DFT results

compound, space group, system, experiment, theory, remark, highest zone-center phonon [cm-1]
InGa2AlSb2As2, Cm, "ε_[001] = -3%, uniaxial", -, DFT (r2SCAN), without LO-TO splitting, 349
K2MgCdAs2, P-4m2, -, -, DFT (PBEsol), without LO-TO splitting, 259
MoGeO2, R-3m, "ε_[11-20] = -1%, uniaxial", -, HSE12s, without LO-TO splitting, 607
Ga7As4Sb3, R3m, -, -, DFT (PBEsol), without LO-TO splitting, 253
Li2SnI6, R-3, -, -, HSE06+D3, without LO-TO splitting, 240
Ca3GaO, Pm-3m, "+1.6% biaxial strain in the (001) plane, other dimensions held", -, MACE-MPA-0 (machine-learned potential), without LO-TO splitting, 265
sulfuryl dichloride, Fdd2, under an applied pressure of 4 GPa, -, PET-OMat-S+D3(BJ) (machine-learned potential), without LO-TO splitting, 1348
Sc3GaN4, C2/m, -, -, DFT (r2SCAN), without LO-TO splitting, 659
HfNb3AuIn, P1, -, -, DFT (r2SCAN), without LO-TO splitting, 220
LaYV2O8, I-4, ε_biax = -3% in the (100) plane, -, DFT (PBEsol), without LO-TO splitting, 852
BaIrGe, P4/nmm, -1.5% biaxial strain in the (001) plane, -, DFT (r2SCAN), without LO-TO splitting, 247
CsKLi2Sn2S4, Cm, -, -, DFT (PBEsol), without LO-TO splitting, 451
Ga2AlN3, I-4m2, under an applied pressure of 5 GPa, -, DFT (PBEsol), without LO-TO splitting, 754
2H-stannic sulfide, P-3m1, ε_biax = +0.8% in the (10-10) plane, "unstrained SnS2 (P-3m1): highest zone-centre phonon 339 cm⁻¹ (single crystal, room-temperature far-infrared reflectivity)", BEEF-vdW, without LO-TO splitting, 328
scandium disilicide, Cmcm, lattice fixed to that of ScGe2, -, hybrid DFT (HSE06), without LO-TO splitting, 404
tetragonal Ru2Ge3, -, "(001) plane strained biaxially by +3%, remaining dimensions unchanged", -, PET-OMat-S (machine-learned potential), without LO-TO splitting, 279
TiNbMoN3, Cm, -, -, DFT (PBEsol), without LO-TO splitting, 632
CaMn2Sb2, P21/m, lattice fixed to that of CaMn2Bi2, -, DFT (r2SCAN), doubtful; without LO-TO splitting, 201
NaBiHf2O6, Imm2, -2% uniaxial strain along [001], -, DFT (r2SCAN), without LO-TO splitting, 804
BaSrIr2Ge6, Amm2, -, -, DFT (r2SCAN), without LO-TO splitting, 238
NbNiPt, C2/c, -, -, DFT (r2SCAN), without LO-TO splitting, 275
MnAl5, P-62m, -, -, vdW-DF3-opt1, without LO-TO splitting, 419
Cs2KNaOI2, Immm, ε_biax = +2.4% in the (001) plane, -, DFT (PBEsol), without LO-TO splitting, 278
KTlH2I4, I422, -, -, DFT (r2SCAN), doubtful: two programs disagree under PBEsol; without LO-TO splitting, 727
Nb3Ru4Ir, I4/mmm, -, -, SevenNet-0 (machine-learned potential), without LO-TO splitting, 174
In5GaSe3S3, P3m1, ε_biax = +0.75% in the (0001) plane, -, r2SCAN+D3(BJ), without LO-TO splitting, 283
Nb5Hf, C2/m, -, -, hybrid DFT (HSE06), without LO-TO splitting, 197
Ga2AlPAs2, I-4m2, under an applied pressure of 0.5 GPa, -, DFT (PBEsol), without LO-TO splitting, 390
L10 AuCu, P4/mmm, -1% uniaxial strain along [110], -, rVV10+SOC, without LO-TO splitting, 186
Ca3Ta2O8, C2/m, lattice fixed to that of Ca3V2O8, -, DFT (r2SCAN), without LO-TO splitting, 981
Sr2AgAuO4, C2/m, ε_biax = +1% in the (100) plane, -, DFT (r2SCAN), without LO-TO splitting, 547
B6P, R-3m, at 10 GPa, -, DFT (PBEsol), without LO-TO splitting, 1118